DFT results

ordered In₀.₅GaAl₀.₅Se₃ (Cm) | DFT (PBEsol) | volume per atom: 23.1 Å³/atom
OsO3 (Pm-3m) | r2SCAN meta-GGA (remark: doubtful: two programs disagree under PBEsol) | volume per atom: 13.2 Å³/atom
hcp Cu | GFN1-xTB (tight binding) | volume per atom: 14.0 Å³/atom; vs measured: Cu (Fm-3m): volume 11.49 Å³/atom (180 K, diffraction)
Bi₄Li₁₂O₁₁S (Amm2) | MACE-MPA-0 (machine-learned potential) | volume per atom: 13.2 Å³/atom